Computed values

| crystal | space group | system | expt. | method | remark | result |
|---|---|---|---|---|---|---|
| Mn<sub>4</sub>Ti<sub>4</sub>H | P4/mmm | without spin polarization | - | r2SCAN | - | atomic volume 11.8 Å³ per atom |
| CeNaCs<sub>2</sub>F<sub>6</sub> | P-3m1 | - | - | r2SCAN+U | the magnetic order is undecided | net spin moment 0.10 μB per atom |
| Cu<sub>2</sub>Li<sub>3</sub>O<sub>4</sub> | C2/m | double counting: following, kelvin: 600 | - | PBEsol+DMFT at 600 K, paramagnetic | - | paramagnetic DMFT band gap 0.0 eV; mass renormalisation factor within DMFT 2.2; DMFT Sommerfeld coefficient C<sub>el</sub>/T per formula unit 30.9 mJ/(mol K²); largest long-lived local moment along one axis in paramagnetic DMFT 0.4 μ_B; maximum DMFT instantaneous local moment √⟨m_z²⟩ 0.87 μ_B |
| Mo<sub>2</sub>Al<sub>3</sub>Li<sub>5</sub>O<sub>10</sub> | Pc | - | - | r2SCAN+U | the magnetic order is undecided | maximum local magnetic moment 1.69 μ_B; saturation magnetization 0.00 T |
| NbNaKOF<sub>5</sub> | P4/nmm | - | - | r2SCAN+rVV10 | - | mass per unit volume 3.02 g/cc; decomposition energy (negative if stable) 17 meV per atom; cohesive energy per atom 5.04 eV/atom |
| Hg<sub>3</sub>S<sub>2</sub>Cl<sub>2</sub> | C222 | - | Hg3S2Cl2 (β): band gap 2.56 eV | HSE06 | - | calculated E<sub>gap</sub> 3.29 eV |
| Ni<sub>2</sub>YGe<sub>2</sub>As | I4/mmm | without spin polarization | - | r2SCAN | - | enthalpy of formation -0.70 eV/atom |
| Ag<sub>2</sub>RbAs | I4<sub>1</sub>/amd | - | - | r2SCAN+rVV10 | - | enthalpy of formation -0.12 eV/atom |
| Mn<sub>2</sub>Rb<sub>3</sub>Cl<sub>7</sub> | I4/mmm | - | - | a test of r2SCAN+U+rVV10's magnetic order (no splitting calculated) | - | average altermagnetic spin splitting (HSE06) 0.000 eV |
| In<sub>4</sub>Ir | Im-3m | - | - | r2SCAN | - | atomic volume 24.3 Å³ per atom |
| InCo<sub>3</sub>C | Pm-3m | - | - | PBE | - | net spin moment 0.00 μB per atom |
| GeSiTe<sub>3</sub> | F-43m | - | - | PBE | - | mass per unit volume 2.85 g/cc; decomposition energy (negative if stable) 46 meV per atom; cohesive energy per atom 3.13 eV/atom |
| NpCuFrTe<sub>3</sub> | Cmcm | - | - | HSE06 | - | calculated E<sub>g</sub> (direct) 1.23 eV |
| hexagonal InGdO<sub>3</sub> | - | - | volume 14.27 Å³/atom (273 K, diffraction) | r2SCAN | - | atomic volume 14.4 Å³ per atom |
| Co(OH)3 | P212121 | - | - | r2SCAN+U+rVV10 | - | net spin moment 0.00 μB per atom |
| CaMo6S8 | R-3 | - | - | r2SCAN | - | atomic volume 18.7 Å³ per atom |